Computed values

HSE06 predicts that tetragonal TaVCu6Zn4 in I4/mmm has a calculated band gap of 0.00 eV.
PBEsol+DMFT predicts that orthorhombic TiSe2 in Pnma has a calculated band gap of 0.00 eV. When TiSe2 (1T, normal state (1x1x1), P-3m1) is measured, the band gap is 0.07 eV (300 K, earlier equilibrium experiments).